(100) TaNbCN surface in Imm2, #44, 4.5 Å thick / PBEsol / electronic density of states near the Fermi level (within about 0.2 eV) 0.741 states/eV per atom
CdTe, (110) film, about 9 Å thick / r2SCAN / electron affinity (EA) 3.62 eV
SnGeSi$_6$O$_{16}$ in C2, #5 / PBE / calculated E$_{gap}$ 4.01 eV
Cs in Fm-3m, (110) surface, 10.7 Å film / PBE+D3(BJ) (remark: doubtful: it includes the strain energy of another functional's geometry) / surface energy 0.09 J/m^2
indium carbide InC in P6$_3$/mmc, #194, (0001) surface, 10.0 Å thick / revPBE+D3(BJ) (remark: doubtful: it includes the strain energy of another functional's geometry) / surface energy 0.74 J/m^2
Al4PAs2Sb in P-42m, Te substituting for P, 1 in 4 / PBEsol+D3(BJ) (remark: doubtful: it includes the strain energy of another functional's geometry) / substitutional energy 0.94 eV
bismuth gallium oxide BiGaO$_3$ in R3c, #161, (11$\bar{2}$0) surface, 5.5 Å thick / PBEsol+D3 / electron affinity (EA) 2.62 eV
In$_3$Ga$_3$PAs$_5$ in P3m1, #156 / PBE / a-axis lattice constant 4.183 Å / c-axis lattice parameter 20.74 Å
alpha-PbF$_2$ / PBE / mean atomic volume 16.9 Å³ per atom; vs experimental value: volume = 15.91 Å³/atom (diffraction)
MgGe$_2$O$_5$ in P$\bar{1}$, #2 / MACE-MPA-0 (machine-learned potential) / Debye characteristic temperature from elastic data 604.8 K
As$_2$S$_3$, neutral v$_\text{S}$ (site 2 of 2) in a sheet, 30 atoms/cell / PBE (remark: doubtful) / ionisation energy 5.82 eV
Li$_3$Ag intermetallic in P6$_3$/mmc, #194, (0001) surface, 11.6 Å thick / PBEsol / work function Φ 3.48 eV
strontium palladium oxide Sr$_2$PdO$_3$ in Immm, #71 / r2SCAN / mean atomic volume 15.1 Å³ per atom; vs experimental value: volume = 15.05 Å³/atom (diffraction)
omega-phase Ti / LDA / a-axis lattice constant 4.452 Å / c-axis lattice parameter 2.771 Å / density 5.014 g/cc / average nearest-neighbor distance 2.637 Å / shortest interatomic distance 2.570 Å; vs experimental value: a = 4.625, c = 2.813 Å (ω, hP2, metastable, decompressed); Ti (α, P63/mmc): density = 4.506 g/cm³
MoN in Amm2, Nb substituting for Mo, under -3% of biaxial strain in the (10-10) plane, 1 in 16 / PBEsol / a-axis lattice constant 2.741 Å / lattice parameter b 2.759 Å / c-axis lattice parameter 5.049 Å / mean distance between the dopant and its 6 nearest neighbours 2.142 Å / ΔV$_{atom}$/V$_{atom}$ 0.301 %
Ag in R-3m, (0001) surface, 14.6 Å film / SCC-DFTB (tight binding) / electronic density of states near the Fermi level (within about 0.2 eV) 0.359 states/eV per atom
cesium calcium hydride CsCaH$_3$ in R$\bar{3}$m, #166, Na$_\text{Ca}$, (111) biaxial strain ε$_∥$ = -1% (ordered-cell indexing), 1 of 7 sublattice sites / LDA / a-axis lattice constant 6.256 Å / c-axis lattice parameter 7.769 Å / mean distance between the dopant and its 6 nearest neighbours 2.266 Å / ΔV$_{atom}$/V$_{atom}$ -0.140 %
In5N2P3 in Imm2, (100) surface, 3.9 Å film / PBEsol / calculated minimum direct band gap 1.745 eV
scandium copper silicide ScCuSi, (10$\bar{1}$0) slab, ≈11-Å-thick layer, indices in the ordered crystal's lattice basis / PBE / work function Φ 2.81 eV
Sn3GeS5Se3 in P1 / SevenNet-l3i5 (machine-learned potential) / formation enthalpy -0.30 eV per atom
(100) β-Ga$_2$O$_3$ surface, 6.1 Å thick / HSE06@PBE / ionisation energy 8.41 eV
GeSi2N4 in R3m / PET-OMat-S (machine-learned potential) / mean atomic volume 9.0 Å³ per atom
In$_4$Ga$_2$As$_3$Sb$_3$ in Cm, #8 / PBE+D3(BJ) (remark: doubtful: it includes the strain energy of another functional's geometry) / formation enthalpy -0.09 eV per atom
Ti2NbN3 in I4/mmm, (001) surface, 12.8 Å film / PBEsol / average nearest-neighbor distance 2.078 Å / slab thickness between the outermost nuclei 10.85 Å / shortest interatomic distance 2.008 Å
(0001) hcp Ge surface in P6$_3$/mmc, #194, 10.0 Å thick / PBEsol / average nearest-neighbor distance 2.843 Å / slab thickness between the outermost nuclei 7.367 Å / shortest interatomic distance 2.843 Å
Ga$_3$Al$_2$PSbAs$_3$ in Cm, #8 / PET-OMat-S (machine-learned potential) / longitudinal sound speed in the polycrystalline material 5.016 km/s / transverse sound velocity v$_t$ of the polycrystalline aggregate 2.929 km/s / Debye characteristic temperature from elastic data 333.9 K
aluminum nitride AlN in P$\bar{6}$m2, #187, 2D sheet, thickness 1 layer / HSE06@PBE / calculated E$_{gap}$ 4.04 eV; vs experimental value: bulk AlN (adamantine, P63mc): band gap = 6.2 eV (300 K)
CdZnO2, (11-20) film, about 8 Å thick (on the ordered crystal's own axes), with Mg for the outermost Cd / PBE / electron affinity (EA) 4.39 eV
ScCd$_3$ intermetallic in P6$_3$/mmc, #194, Ta$_\text{Sc}$, substitution level 1/6 / PW91 (remark: doubtful: it includes the strain energy of another functional's geometry) / substitutional energy 2.41 eV
BiSbSeTe2 in C2/m / r2SCAN+D4 / calculated minimum direct band gap 0.365 eV
Hf$_4$CN$_2$ in I4/mmm, #139, S$_\text{N}$, substitution level 1/10 / SevenNet-l3i5 (machine-learned potential) / substitutional energy 1.33 eV
yttrium scandium indium nitride YSc$_2$InN$_4$ in I4/mmm, #139, (100) surface, 7.0 Å thick / RPBE / ionisation energy 3.34 eV